Computed values

Crystal, Symmetry, System, Functional, Computed band gap [eV], measured
CoRu, P3m1, -, r2SCAN+rVV10, 0.00, -
ZrSSe, P3m1, -, GW (G0W0@LDA), 0.90, "ZrSSe (alloy, P-3m1): band gap 1.32 eV (optical absorption)"
Mn5Si3, P63/mcm, ε_biax = +3% in the (0001) plane, DFT-PBEsol, 0.00, "unstrained Mn5Si3 (P63/mcm): band gap 0 eV (metallic, no gap)"
SnGeO4, Cmmm, ε_biax = +2% in the (001) plane, PBE0@PBE, 3.27, -
tetragonal TiPbO3, P4mm, -, hybrid DFT (HSE06), 2.97, -
In6SbBi5, Pmm2, ε_biax = +2% in the (001) plane, WC, 0.00, -
2H-WSe2, P63/mmc, -1.2% biaxial strain in the (0001) plane, PBE+D3(BJ), 0.89, "unstrained WSe2 (P63/mmc): band gap 1.16 eV (single crystal, indirect, photocurrent spectroscopy)"
NiCoSi4, P4/mmm, -, AM05, 0.00, -